DFT results

At the HSE06@PBE level, O8STe3Y8 (space group P4/mmm) shows a calculated band gap of 1.73 eV.
According to PBEsol, Hf2NbCr2C5 (space group R3m) (spins ferromagnetic) has a calculated band gap of 0.00 eV.
According to LDA, Ge3S4Sn (space group Pm) (using the SnGe3Se4 cell parameters) has a calculated band gap of 1.21 eV. When Ge0.75Sn0.25S (Pnma) is measured, the band gap is 1.4 eV (nanostructure, diffuse reflectance).
According to HSE06@PBE, GaAlAs2 (space group Cm) (Cm order) has a calculated band gap of 1.46 eV.
At the r2SCAN level, MgHg3ZnTe5 (space group Cm) (on the lattice of MgCd3ZnTe5) shows a calculated band gap of 0.53 eV.
At the PBEsol level, MoS8SnTi2 (space group C2/m) (sheared by +5.4% between the [010] and [100] axes) shows a calculated band gap of 0.00 eV.
At the HSE06+D3(BJ) level, As2CdO6 (space group P-31m) (under biaxial strain of +2% in the (0001) plane) shows a calculated band gap of 3.54 eV.
At the HSE06@PBE level, beta-Br2Sr (space group Fm-3m) shows a calculated band gap of 5.19 eV.
According to PBE+D4, AlGaIn2O6 (space group P-6m2) (+2% uniaxial deformation along [0001]) has a calculated band gap of 1.59 eV.
At the HSE06@PBE level, InLiSeTe (space group I212121) (under biaxial strain of +0.75% in the (001) plane) shows a calculated band gap of 2.13 eV.
At the PBEsol level, Co4Fe5Pd (space group P4/mmm) (under biaxial strain of -0.5% in the (001) plane) shows a calculated band gap of 0.00 eV.
At the PBEsol level, Ba2IrO6Sr (space group Fm-3m) (remark: not the ground state) shows a calculated band gap of 0.00 eV.
At the rSCAN level, BaGa2O6Zr (space group P4/mmm) shows a calculated band gap of 1.92 eV.
At the PBE+D3(BJ) level, MgCl2 (space group Ibam) shows a calculated band gap of 4.99 eV. In experiments on MgCl2 (R-3m), the band gap is 9.2 eV.
At the PBEsol level, tetragonal BaO3Ti (space group P4mm) (-4.5% axial strain along [001] at fixed cross-section) shows a calculated band gap of 1.78 eV. In experiments on unstrained BaO3Ti (perovskite, P4mm), the band gap is 3.3 eV (approximate).
According to GLLB-SC, BiTe2Tl (space group R-3m) has a calculated band gap of 0.96 eV.
At the PBEsol level, AuFe6Pt (space group P4/mmm) (-0.75% uniaxial deformation along [110]) shows a calculated band gap of 0.00 eV.
According to HSE06@PBE, BiLi2NbO6 (space group R3) (+1% uniaxial deformation along [0001]) has a calculated band gap of 3.02 eV.
At the LDA level, MgCdSnO3 (space group P4mm) shows a calculated band gap of 0.00 eV.
According to HSE06+D3(BJ), rhombohedral Al4C3 (under biaxial strain of +3.6% in the (11-20) plane) has a calculated band gap of 1.85 eV. In experiments on unstrained Al4C3 (R-3m), the band gap is 2.3 eV (single crystal, optical absorption).
At the HSE06 level, AlGa2InO6 (space group P-3m1) shows a calculated band gap of 3.89 eV.
At the HSE06@PBE level, anatase-type O2Zr (space group I41/amd) (-0.5% uniaxial deformation along [001]) shows a calculated band gap of 5.86 eV. In the lab, unstrained O2Zr (monoclinic, P21/c) shows a band gap of 5.83 eV (direct).
According to LDA (VWN), Cl2GeLa2 (space group R-3m) has a calculated band gap of 0.34 eV.
According to RPBE, BaO6SrTi2 (space group R3m) (under biaxial strain of +2% in the (0001) plane) has a calculated band gap of 2.22 eV. In the lab, Ba0.5Sr0.5TiO3 (alloy, Pm-3m) shows an optical gap of 3.96 eV (film).